Computed values

copper aluminum ditelluride (CuAlTe<sub>2</sub>) (space group Pm) by rev-vdW-DF2+U (remark: doubtful) → m<sub>h</sub>* (harmonic average over directions) 0.300 m_e
Na<sub>2</sub>Rb<sub>2</sub>SeTe (space group P4mm), cell parameters taken from Cs<sub>2</sub>Na<sub>2</sub>SeTe by DSH → calculated band gap 3.34 eV
barium aluminum niobate (Ba<sub>2</sub>AlNbO<sub>6</sub>) (space group Fm-3m), +2.4% strain along [111], no Poisson relaxation by DSH → calculated min. direct gap 5.481 eV
PtTeSe<sub>4</sub> (space group C2/m) by rVV10 (remark: without LO-TO splitting) → highest optical phonon frequency at Γ 201 1/cm
HgK<sub>2</sub>Te (space group Fm-3m) by PBEsol → lowest ω<sub>opt</sub>(Γ) (< 0 if imaginary) 38.88 1/cm, ε<sub>∞</sub> (isotropic average) 7.015, mean long-wavelength refractive index 2.649, birefringence Δn (n<sub>e</sub> − n<sub>o</sub>) 0.000
AlIn<sub>5</sub>P<sub>6</sub> (space group P3m1) by GFN1-xTB (tight binding) (remark: without LO-TO splitting) → highest optical phonon frequency at Γ 376 1/cm
W4VRu (space group P4/mmm) by SevenNet-0 (machine-learned potential) → C<sub>44</sub> 32.36 GPa, Poisson's ratio (Voigt–Reuss–Hill average) 0.450, longitudinal wave velocity of the polycrystalline aggregate 4.688 km/s, shear sound speed (polycrystalline) 1.417 km/s, Debye temperature from elastic constants 192.9 K
InPd<sub>5</sub>As (space group P4/mmm) by PET-MAD-S 1.6 (machine-learned potential) → formation energy from the elements -0.53 eV atom⁻¹
lithium oxide (Li<sub>2</sub>O) (space group Fm-3m), (110)-plane biaxial strain: +1.6% by AM05 → static dielectric constant 8.0; vs observed: unstrained Li2O (Fm-3m): static permittivity = 6 (at 7-15 GHz, before irradiation, microwave cavity perturbation)
ordered InP<sub>0.75</sub>Sb<sub>0.25</sub> (space group Amm2), (100)-plane biaxial strain: +0.75% by r2SCAN → cell length a 4.266 angstrom, lattice parameter b 8.659 angstrom, unit-cell parameter c 12.24 angstrom, calculated density 4.949 g/cm^3, mean nearest-neighbor separation 2.602 angstrom, shortest center-to-vertex distance in the In coordination polyhedron 2.558 angstrom
Au<sub>4</sub>Sr<sub>4</sub>As<sub>3</sub>P (space group Imm2), under biaxial strain of -1.5% in the (001) plane, other dimensions fixed by MACE-MPA-0 (machine-learned potential) (remark: without LO-TO splitting) → highest optical phonon frequency at Γ 272 1/cm
MgSr<sub>2</sub>B<sub>2</sub>O<sub>6</sub> (space group C2/m) by HSE06 → calculated min. direct gap 6.568 eV; vs observed: optical gap = 7.21 eV (single crystal, UV cut-off edge in transmission)
Ca<sub>2</sub>SF<sub>2</sub> (space group P-3m1), sheared by +3% between the [0001] and [1-100] axes by HSE06 → lowest ω<sub>opt</sub>(Γ) (< 0 if imaginary) 148.7 1/cm
VCuLi2S3Se (space group #8) by MACE-MPA-0 (machine-learned potential) → formation energy from the elements -0.91 eV atom⁻¹
Sc2TeS (space group R3m) by r2SCAN → ⟨v<sub>F</sub>⟩ 2.818 10⁵ m/s
tetragonal lead titanate, -2.4% [100] uniaxial strain by PBEsol on HSE06 bands + spin-orbit coupling → direction-averaged hole drift mobility at 300 K 57.90 cm²/Vs, hole mobility parallel to the applied stress at 300 K 72.88 cm²/Vs, average μ<sub>h</sub> normal to the stress axis at 300 K 50.41 cm²/Vs